r2SCAN+U run on SnWO4 (Pnna) finished: average volume per atom = 13.8 Å^3/atom [measured: volume = 13.65 Å³/atom (diffraction)]